At the DFT (r2SCAN) level, LaOBr (P4/nmm) shows a volume per atom of 21.9 Å3/atom. As measured, LaOBr (P4/nmm) has a volume of 21.31 Å³/atom (diffraction).
According to DFT (PBE), YMgNi (Cmcm) has a calculated density of 4.43 g cm⁻³, a decomposition energy (negative if stable) of -6 meV/atom, an atomisation energy per atom of 3.81 eV per atom and a total density of states (TDOS) at E<sub>F</sub> of 0.69 per eV per atom.